With DFT-r2SCAN, we obtain for LaTaO₄ (space group C2/c) a static dielectric constant of 21.8. In the lab, LaTaO4 (monoclinic P21/c) shows a static permittivity of 21.2 (ceramic, 300 K, infrared reflectivity fit).
Calculations on Sc2GeO5 (space group Cmcm) with DFT-r2SCAN yield a static dielectric constant of 13.7.
With DFT-r2SCAN, we obtain for rock-salt BaO a static dielectric constant of 59.3. As measured, it has a static permittivity of 34 (at 248 and 333 K, 600 MHz).
Calculations on lambda-NdBO₃ with DFT-r2SCAN yield a static dielectric constant of 13.5. When it is measured, the static permittivity is 11 (ceramic, at microwave frequency).
With DFT-HSE06, we obtain for ThHf₂O₆ (space group C2/m) a static dielectric constant of 16.7.
With DFT-r2SCAN, we obtain for LuYAl2O6 (space group Pmn21) a static dielectric constant of 16.5.
With DFT-r2SCAN, we obtain for orthorhombic SrHfO₃ (space group Pnma) a static dielectric constant of 29.5. As measured, it has a static permittivity of 26.2 (orthorhombic perovskite, 300 K, parallel-plate capacitance).
Calculations on CaYAlTiO₆ (space group Pc) with DFT-r2SCAN yield a static dielectric constant of 24.8.
Calculations on Bi₂MgO₄ (space group P4₂/mbc) with DFT-r2SCAN yield a static dielectric constant of 12.7.
Calculations on BiTcO₅ (space group P1̄) with r2SCAN+rVV10 yield a static dielectric constant of 12.6.
Calculations on Sr2PbBi2Si3O12 (space group P-1) with DFT-r2SCAN yield a static dielectric constant of 16.7.
With r2SCAN+U, we obtain for BaMoO₄ (space group Pna2₁) a static dielectric constant of 9.6. Experimentally, BaMoO4 (I41/a) has a static permittivity of 9.84 (microwave dielectric measurement).
With DFT-HSE06, we obtain for GdLuGaAlO₆ (space group P2₁) a static dielectric constant of 18.1.
Calculations on NdThGeTaO₈ (space group I4̄) with DFT-r2SCAN yield a static dielectric constant of 17.3.
With DFT-r2SCAN, we obtain for Pb₂ZnSi₂O₇ (space group P4̄2₁m) a static dielectric constant of 17.2.
Calculations on CaTa₂O₆ (space group Pnma) with DFT-r2SCAN yield a static dielectric constant of 39.8. In the lab, CaTa2O6 (phase not stated) shows a static permittivity of 21.2 (ceramic, microwave frequency).